Calculated properties

Formula, Symmetry, Case, Method, Atomic volume [Å³/atom], experiment
NiLa2O5, P2_1, -, r²SCAN+U, 13.2, -
CsAgBr2, Cmcm, -, r2SCAN meta-GGA, 34.4, volume 33.86 Å³/atom (diffraction)
ZrCu2GeO6, P1, -, r2SCAN meta-GGA, 11.0, -
ReB2-type manganese diboride, P6_3/mmc, -, r2SCAN meta-GGA, 7.7, MnB2 (P6/mmm): volume 7.93 Å³/atom (diffraction)
TaTiO3, P-1, -, r²SCAN+U, 11.7, -
RuBa3P3, P1, -, r2SCAN meta-GGA, 28.1, -
Ca3RhBi3, P21/m, -, r²SCAN+rVV10, 29.7, -
Cr5O9, C2/c, -, r²SCAN+U, 9.7, -
CuMn2, I4/mmm, -, r2SCAN meta-GGA, 13.4, -
SnGeC, P-3, -, r2SCAN meta-GGA, 22.2, -
Ir2CuO6, C2/m, -, r²SCAN+U+rVV10, 10.8, -
Al3MnCa2, P6_3/mmc, -, r2SCAN meta-GGA, 21.0, -
Fe5N, P2/m, -, r2SCAN meta-GGA, 11.1, -
Al3BiO6, P2_1/c, -, r²SCAN+rVV10, 10.3, -
Cr3LiN4, P6_3/mmc, -, r2SCAN meta-GGA, 8.0, -
SiB10P10, I4_1md, -, r2SCAN meta-GGA, 12.0, -
SnLu2O4, P2_12_12_1, -, r²SCAN+rVV10, 14.3, -
magnesium selenide (MgSe), I-4, spin-paired calculation, r2SCAN meta-GGA, 28.8, -
In3GdO6, C2, -, r2SCAN meta-GGA, 13.8, -
Cu11O6, P21/c, -, r2SCAN meta-GGA, 10.8, -
Mn5Co2S8, Cm, -, r2SCAN meta-GGA, 20.7, -
SrSc3As3, P63/mmc, -, r2SCAN meta-GGA, 27.2, -
rubidium hexafluorosilicate (Rb2SiF6), Immm, -, r2SCAN meta-GGA, 17.5, -
CoAg4S3, Pca2_1, -, r²SCAN+rVV10, 18.2, -
IrOF4, P-3c1, -, r2SCAN meta-GGA, 13.6, -
Co4LaB4, P4_2/n, -, r2SCAN meta-GGA, 10.5, -
LiSc2TaO6, Pmn21, -, r2SCAN meta-GGA, 11.6, -
titanium dioxide (TiO2), I-42d, -, r2SCAN meta-GGA, 15.8, TiO2 (P42/mnm): volume 10.41 Å³/atom (diffraction)
In7Si, P2_1/m, -, DFT (PBEsol), 25.7, -
InCu5Se4, P1, -, r²SCAN+rVV10, 19.7, -
ScVN2, I41/amd, -, DFT (PBEsol), 9.7, -
InMo3N5, P3m1, -, r2SCAN meta-GGA, 11.0, -